## Sr2PdAg [P4/mmm], potassium-on-strontium substitution (K_Sr), 1 of 16 replaced
r²SCAN results
a-axis length: 3.793 angstrom
cell length c: 7.659 angstrom
average bond length at the dopant site (14 nearest neighbors): 3.560 angstrom
ΔV_atom/V_atom: 0.591 %

## Cs3OsO4 [I4/mmm]
r²SCAN results
a-axis length: 6.834 angstrom
cell length c: 7.915 angstrom

## scheelite-type CaWO4, manganese-on-calcium substitution (Mn_Ca), with 25% manganese
HSE06 results
a-axis length: 5.218 angstrom
cell length c: 11.24 angstrom
average bond length at the dopant site (8 nearest neighbors): 2.393 angstrom
ΔV_atom/V_atom: -3.060 %

## Fr2NaFeCl6 [Fm-3m]
HSE06 results
a-axis length: 10.53 angstrom
density: 4.191 g/cm3
average nearest-neighbor distance ⟨dNN⟩: 2.717 angstrom
shortest interatomic distance d_min: 2.406 angstrom

## cubic KTaO3
PBEsol results
a-axis length: 3.985 angstrom
lab value: a = 3.988 Å (cubic perovskite, X-ray diffraction)

## Cu3GaAl2Se6 [C2], phosphorus-on-selenium substitution (P_Se) (site 4 of 6), 1 of 12 replaced
r²SCAN results
a-axis length: 7.888 angstrom
cell parameter along the b axis: 11.02 angstrom
cell length c: 12.49 angstrom
average bond length at the dopant site (4 nearest neighbors): 2.266 angstrom
ΔV_atom/V_atom: -0.898 %

## Cs2AgAuTe2 [P-6m2]
r²SCAN results
a-axis length: 4.793 angstrom
cell length c: 11.26 angstrom

## ordered Zr0.5Ti1.5C [P-3m1]
r²SCAN results
a-axis length: 6.244 angstrom
cell length c: 5.095 angstrom

## InSnBi [P3m1]
r²SCAN results
a-axis length: 4.435 angstrom
cell length c: 5.435 angstrom
density: 7.938 g/cm3
average nearest-neighbor distance ⟨dNN⟩: 3.088 angstrom
mean Bi–neighbor distance (6 nearest neighbors): 3.148 angstrom

## MgHf4N5, film, in (001) orientation,, thickness ≈ 9 Å, indexed as {100} in the underlying cubic cell
PBEsol results
a-axis length: 7.079 angstrom
average nearest-neighbor distance ⟨dNN⟩: 2.154 angstrom
thickness t measured between outermost atomic centres: 6.793 angstrom

## Mg3Ta6O11 [P-3m1]
r²SCAN results
a-axis length: 6.043 angstrom
cell length c: 7.466 angstrom

## rhombohedral GeTe, tin-on-germanium substitution (Sn_Ge), 1 of 27 replaced
r²SCAN results
a-axis length: 4.197 angstrom
ΔV_atom/V_atom: 0.710 %

## AgNCO [P2_1/m], selenium-on-silver substitution (Se_Ag), 1 of 8 replaced
r2SCAN+rVV10 results
a-axis length: 3.234 angstrom
cell parameter along the b axis: 6.105 angstrom
cell length c: 5.810 angstrom
average bond length at the dopant site (2 nearest neighbors): 2.125 angstrom
ΔV_atom/V_atom: 2.268 %

## Nb2WCN2 [P-6m2], F substituting for N, 1 in 8
r²SCAN results
a-axis length: 2.947 angstrom
cell length c: 8.804 angstrom
average bond length at the dopant site (6 nearest neighbors): 2.340 angstrom
ΔV_atom/V_atom: 1.917 %

## YZrBi [P4/nmm]
r²SCAN results
a-axis length: 4.366 angstrom
cell length c: 8.390 angstrom
density: 8.078 g/cm3
average nearest-neighbor distance ⟨dNN⟩: 3.126 angstrom
shortest interatomic distance d_min: 3.088 angstrom

## In3Ga4Ge2 [P-62m]
r²SCAN results
a-axis length: 7.158 angstrom
cell length c: 4.327 angstrom
density: 6.647 g/cm3
average nearest-neighbor distance ⟨dNN⟩: 2.794 angstrom
shortest interatomic distance d_min: 2.713 angstrom

## skippenite (Bi2Se2Te) [R-3m], Ca substituting for Bi, 1 in 14
r2SCAN+rVV10 results
a-axis length: 4.230 angstrom
cell length c: 29.76 angstrom
average bond length at the dopant site (6 nearest neighbors): 3.071 angstrom
ΔV_atom/V_atom: -0.481 %

## Au6Cu7 [R-3m], Li substituting for Au (16-fold site), 1 in 24
r²SCAN results
a-axis length: 4.949 angstrom
cell length c: 26.24 angstrom
average bond length at the dopant site (16 nearest neighbors): 2.848 angstrom
ΔV_atom/V_atom: -0.250 %

## ordered MoSe1.6Te0.4 [Cm]
r2SCAN+D3(BJ) results
a-axis length: 13.47 angstrom
cell parameter along the b axis: 3.351 angstrom
cell length c: 15.10 angstrom
density: 7.012 g/cm3
average nearest-neighbor distance ⟨dNN⟩: 2.547 angstrom
lattice angle β of the conventional cell: 108.2 degrees

## KHgC3N3S3 [P2_1/m], silicon-on-nitrogen substitution (Si_N) (site 3 of 3), with 16.7% silicon
r²SCAN results
a-axis length: 12.17 angstrom
cell parameter along the b axis: 3.878 angstrom
cell length c: 11.47 angstrom
average distance from the dopant site to its nearest neighbor: 1.702 angstrom
ΔV_atom/V_atom: 7.629 %

## Ba2N [R-3m]
PBEsol results
a-axis length: 3.950 angstrom
cell length c: 22.49 angstrom
density: 4.732 g/cm3
average nearest-neighbor distance ⟨dNN⟩: 2.723 angstrom
shortest interatomic distance d_min: 2.723 angstrom
lab value: a = 4.029, c = 22.425 Å (293 K, diffraction)

## LaCu2BiO2Se2 [P4mm], In substituting for Bi, 1 in 4
r²SCAN results
a-axis length: 3.981 angstrom
cell length c: 8.893 angstrom
average bond length at the dopant site (4 nearest neighbors): 2.235 angstrom
ΔV_atom/V_atom: -0.697 %

## ordered In0.2Ga0.2Al0.6P [P1], germanium-on-aluminum substitution (Ge_Al) (site 2 of 3), 1 of 12 replaced
r²SCAN results
a-axis length: 3.942 angstrom
cell parameter along the b axis: 5.542 angstrom
cell length c: 10.39 angstrom
average bond length at the dopant site (4 nearest neighbors): 2.400 angstrom
ΔV_atom/V_atom: 0.064 %

## VSiSb [P4/nmm], niobium-on-vanadium substitution (Nb_V), 1 of 8 replaced
r²SCAN results
a-axis length: 3.558 angstrom
cell length c: 7.865 angstrom
average bond length at the dopant site (9 nearest neighbors): 2.748 angstrom
ΔV_atom/V_atom: 1.695 %

## MgLa2Ir3Ge4 [C222], gallium-on-germanium substitution (Ga_Ge) (site 1 of 3), 1 of 12 replaced
r²SCAN results
a-axis length: 6.098 angstrom
cell parameter along the b axis: 6.104 angstrom
cell length c: 10.45 angstrom
average bond length at the dopant site (4 nearest neighbors): 2.522 angstrom
ΔV_atom/V_atom: -0.055 %

## gamma-GaSe [R3m], Co substituting for Se (site 2 of 2), 1 in 14
r2SCAN+D3(BJ) results
a-axis length: 3.733 angstrom
cell length c: 23.19 angstrom
average bond length at the dopant site (3 nearest neighbors): 2.426 angstrom
ΔV_atom/V_atom: -4.929 %

## Cd4Hg3Te7 [C2], aluminum-on-cadmium substitution (Al_Cd) (site 3 of 4), 1 of 8 replaced
r²SCAN results
a-axis length: 6.563 angstrom
cell parameter along the b axis: 45.92 angstrom
cell length c: 4.642 angstrom
average bond length at the dopant site (4 nearest neighbors): 2.671 angstrom
ΔV_atom/V_atom: -0.060 %

## YNi4SnAl2 [C2/m]
PBEsol results
remark: doubtful: the k-mesh, or the interpolation on it, may be too coarse
a-axis length: 7.054 angstrom
cell parameter along the b axis: 4.061 angstrom

## HfPdCu [P4/nmm], cobalt-on-palladium substitution (Co_Pd), 1 of 8 replaced
r²SCAN results
a-axis length: 3.371 angstrom
cell length c: 8.339 angstrom
average bond length at the dopant site (10 nearest neighbors): 2.766 angstrom
ΔV_atom/V_atom: -1.185 %

## NaCu4S4 [P-3m1]
r²SCAN results
a-axis length: 3.795 angstrom
cell length c: 12.05 angstrom
lab value: a = 3.83, c = 12.07 Å

## ZrTi3N4 [Cmmm]
r²SCAN results
a-axis length: 6.134 angstrom
cell parameter along the b axis: 8.668 angstrom
cell length c: 3.072 angstrom

## Ru2CuAl3 [P4/mmm]
PBEsol results
a-axis length: 3.031 angstrom
cell length c: 8.567 angstrom